| Compound | Symmetry | Case | Method | Remark | Result | observed |
|---|---|---|---|---|---|---|
| alpha-OSn | - | ultrathin sheet, 3 ML | LDA | - | cleavage energy Ecl 0.57 J/m² | - |
| ordered Sn₀.₁Ge₀.₁Si₀.₈C | Pm, monoclinic | - | LDA | doubtful: it includes the strain energy of another functional's geometry | ΔH_mix relative to SnSi₄C₅ (R3m) and GeSi₄C₅ (R3m) -0.034 meV atom⁻¹ | - |
| V2N3 | P-3m1 | - | PBEsol | - | V/N 8.3 Å^3/atom | - |
| HfN₃Ti₂ | I4/mmm, tetragonal | - | PBE | - | N(E) within ~0.4 eV of EF 0.385 states/eV per atom | - |
| ZrSi2N4 | Pm | - | PBEsol | - | E_f -1.14 eV per atom | - |
| HfTa2Nb2C5 | Imm2 | - | PBEsol | - | E_f -0.74 eV per atom | - |
| Si2Te3S | C2 | - | PBE | - | vL (polycrystal) 2.740 km/s; transverse elastic wave velocity in the polycrystal 1.658 km/s; elastic-constant Debye temperature TD 171.3 K | - |
| tetragonal Mn₂Sb | P4/nmm, tetragonal | Sn substituting for Sb (SnSb), 1 out of 8 | optB88-vdW | not the ground state | N(E) within ~0.4 eV of EF 0.890 states/eV per atom; spin polarization near the Fermi level -25.30 %; M_tot per cell 54.12 Bohr magnetons; highest spin moment of any atom 3.655 Bohr magnetons | - |
| BiSb3Se3Te3 | Cm | P substituting for Se (site 2 of 3), 1 in 9 | PBE+D3 | doubtful: it includes the strain energy of another functional's geometry | substitutional energy 1.29 eV | - |
| 3R-S₂W | R3m, rhombohedral | ultrathin sheet, 3 ML | rSCAN | doubtful | valence band maximum below the vacuum level 5.25 eV | S2W (R3m): ionisation energy = 5.74 eV (film, 1 layer) |
| SnWS2TeSe | P3m1 | neutral Se vacancy, 24-atom cell, from the pure elements | rVV10 | - | formation energy E_f 0.13 eV | - |
| HfSi₄Ta | P2₁/m, monoclinic | - | PET-MAD-S 1.6 (machine-learned potential) | - | G_Hill 91.34 GPa; E_VRH 226.9 GPa; maximum zone-centre phonon frequency ω_max of the modelled cell 449.6 1/cm | - |